Calculated properties

According to SOGGA11, Sb_Ge (5-fold site) in Na2Cu3Ge4O12 (P-1, #2) (1 in 8) (remark: not the ground state; doubtful: the moment doesn't fit the electron count, so bands are partly filled on this k-mesh) has a theoretical widest gap near the Fermi level of 0.885 eV and a theoretical gap between filled and empty levels of 0.000 eV.
At the SOGGA level, Se_Br (4-fold site) in RbCu2Br3 (Cmcm, #63) (1 in 12) shows a theoretical widest gap near the Fermi level of 1.278 eV and a theoretical gap between filled and empty levels of 0.076 eV.
According to HSE06, S_Ga in digallium pentatelluride (I4/m, #87) (1 in 8) has a theoretical widest gap near the Fermi level of 0.664 eV, a theoretical gap between filled and empty levels of 0.175 eV, a net spin moment of the cell of 1 μB and a largest spin moment on one atom of 0.236 μB. When Ga2Te5 (I4/m) is measured, the smallest direct gap is 1.36 eV (film, optical absorption corrected for scattering).
At the B3PW91 level, WMo3Se6Te2 (Cm, #8) shows a theoretical widest gap near the Fermi level of 1.702 eV and a theoretical gap between filled and empty levels of 1.702 eV.
At the TPSS level, Cd2ZnSSe2 (P3m1, #156) shows a theoretical widest gap near the Fermi level of 0.954 eV and a theoretical gap between filled and empty levels of 0.954 eV.
According to DD-r²SCANH, S_O (site 2 of 2) in tricalcium tungstate (R-3, #148) (1 in 24) has a theoretical widest gap near the Fermi level of 4.924 eV and a theoretical gap between filled and empty levels of 4.924 eV. As measured, undoped Ca3WO6 (P21/c) has a band gap of 3.6 eV (powder, diffuse reflectance).
According to mBEEF, Re_Mo (site 1 of 3) in WMo3S6Te2 (Pm, #6) (1 in 6) has a theoretical widest gap near the Fermi level of 0.531 eV and a theoretical gap between filled and empty levels of 0.000 eV.
At the PBEsol level, a neutral Mn-on-Ge antisite in a sheet of Mn2GeI6 (36-atom cell) (remark: not the ground state) shows a theoretical widest gap near the Fermi level of 1.233 eV and a theoretical gap between filled and empty levels of 1.233 eV.